[PET-MAD-S 1.6 (machine-learned potential)] orthorhombic MgO2Zn in #31, uniaxial strain ∥ [001]: -2.4%, transverse dimensions constant (remark: without LO-TO splitting): highest-frequency Γ mode without LO–TO splitting = 646 cm-1
[PBE] rhombohedral perovskite potassium metaniobate, uniaxial strain ∥ [11-20]: -2.4%, transverse dimensions constant: strain energy = 5.589 meV atom⁻¹, uniaxial stress (+ tensile, − compressive) = -5.362 GPa
[rigid-ion Morse (force field)] rhombohedral CoNiO2 in #166, under biaxial strain of +2.25% in the (0001) plane: mean atomic volume = 13.8 Å3/atom
[WC] orthorhombic FeMnNiPt in #47, uniaxial strain ∥ [100]: +2.4%, transverse dimensions constant: density of electronic states g(E) within roughly 0.2 eV on either side of the Fermi level = 1.127 states/eV per atom, spin polarisation in the vicinity of the Fermi level = -37.25 %, maximum atom-resolved spin moment = 3.334 μB
[PBE] rhombohedral BrNNaTi in #160, under biaxial strain of -1% in the (11-20) plane: computed energy gap = 0.00 eV
[PBE] tetragonal HfO9Sr3Ti2 in #123, +2.4% strain applied along the [001] axis: computed Eg (direct) = 2.067 eV
[revPBE] monoclinic N8Ti7Zr in #10: density of electronic states g(E) within roughly 0.4 eV on either side of the Fermi level = 0.404 states/eV per atom
[MS2] tetragonal AlGaSb2 in #115: mean atomic volume = 28.9 Å3/atom
[PBE] tetragonal BaO6SrZr2 in #123, (001) biaxial strain, ε∥ = +1.5%, ε⊥ = 0: strain energy = 7.010 meV atom⁻¹, mean in-plane stress (negative in compression) = 5.170 GPa
[LDA] cubic SrHfO3 (strontium hafnium oxide) in #221, with the lattice vectors of SrTiO3: compression modulus = 358 GPa
[PBE+D3(BJ)] hexagonal AsFMo in #187: magnetization M = 0.12 μB per atom
[MACE-MPA-0 (machine-learned potential)] cubic MgO4Ti2 in #227, under biaxial strain of -1% in the (001) plane: strain energy = 1.427 meV atom⁻¹, mean in-plane stress (negative in compression) = -2.064 GPa
[PET-OMAD-S (machine-learned potential)] orthorhombic MgTe3Zn2 in #44, under biaxial strain of +2% in the (001) plane: strain energy = 3.690 meV atom⁻¹, mean in-plane stress (negative in compression) = 0.977 GPa
[r2SCAN] cubic AgAlPtRu in #215 (remark: doubtful: it includes the strain energy of another functional's geometry): enthalpy of formation = -0.17 eV/atom
[PET-OMat-S (machine-learned potential)] fluorite-type cobalt disilicide: G_Hill = 79.50 GPa, Hill-averaged Young's modulus = 207.6 GPa, C11 = 253.7 GPa, C12 = 140.0 GPa, C44 = 99.54 GPa; vs experiment: Young's modulus = 160 GPa, C11 = 225 GPa (single crystal, 298 K, ultrasonic), C12 = 138 GPa (single crystal, 298 K, ultrasonic), C44 = 84 GPa (single crystal, 298 K, ultrasonic)
[PBEsol] rhombohedral GeO8Si3 in #148, under biaxial strain of -1.5% in the (0001) plane (remark: doubtful): orientationally averaged effective hole mass (harmonic average) = 1.321 m_0
[PBE] rhombohedral Cd3Pr in #166, under biaxial strain of +2% in the (0001) plane: magnetization M = 0.00 μB per atom
[revPBE] hexagonal MoSi2 (moly disilicide) in #191: mean atomic volume = 14.2 Å3/atom; vs experiment: MoSi2 (I4/mmm): volume = 13.42 Å³/atom (diffraction)
[PBE+U] Ba2SrTi3O9 in Cmmm, at 16 GPa: effective mass of electrons = 0.60 m_0
[PBEsol] orthorhombic PbS3SeSn3 in #71: computed energy gap = 0.00 eV
[r2SCAN] hcp iridium in #194, at a pressure of 10 GPa: computed energy gap = 0.00 eV; vs experiment: Ir (Fm-3m) at ambient pressure: band gap = 0 eV (a metal, no gap)
[r2SCAN] rhombohedral B13C2 in #166, at a pressure of 8 GPa: density of electronic states g(E) within roughly 0.4 eV on either side of the Fermi level = 0.210 states/eV per atom
[PBEsol] hexagonal MnTe (manganese monotelluride) in #194, +2% strain applied along the [11-20] axis (remark: not the ground state; doubtful): mean atomic volume = 21.0 Å3/atom; vs experiment: unstrained MnTe (Fm-3m): volume = 26.73 Å³/atom (diffraction)
[LDA] tetragonal FeTe2Zn in #115, under biaxial strain of +3.6% in the (001) plane (remark: doubtful): density of electronic states g(E) within roughly 0.4 eV on either side of the Fermi level = 0.879 states/eV per atom
[HSE06@PBE] trigonal ZnSiN2 (zinc silicon nitride) in #156, at a pressure of 3 GPa: computed energy gap = 2.16 eV
[LDA] orthorhombic MgH2 (magnesium dihydride) in #74, initial symmetry C2/m: computed Eg (direct) = 2.595 eV
[GFN1-xTB (tight binding)] tetragonal SiSn in #119: mean atomic volume = 18.9 Å3/atom
[PBE] monoclinic BeGa2O4 in #11, under biaxial strain of +2.4% in the (001) plane: strain energy = 8.504 meV atom⁻¹, mean in-plane stress (negative in compression) = 4.805 GPa
[PBE] cubic AsCa3Ge in #221: Drude plasma energy ħω_p averaged over directions = 2.166 eV, direction-averaged ρλ = 22.58 10⁻¹⁶ Ω m², Poisson's ratio (Voigt–Reuss–Hill average) = 0.256, longitudinal acoustic velocity (polycrystalline average) = 4.641 km/s, transverse wave speed cT in a polycrystalline solid = 2.659 km/s, Debye characteristic temperature from elastic data = 273.2 K
[PBEsol] Nb in Im-3m, at 6 GPa: mean atomic volume = 16.9 Å3/atom; vs experiment: Nb (Im-3m) at ambient pressure: volume = 17.98 Å³/atom (diffraction)
[LDA] Au in Im-3m: computed energy gap = 0.00 eV; vs experiment: Au (phase not stated): band gap = 0 eV (a metal, no gap)
[RPBE] monoclinic AlIn3N4 in #8, under biaxial strain of +0.75% in the (001) plane: effective mass of electrons = 0.06 m_0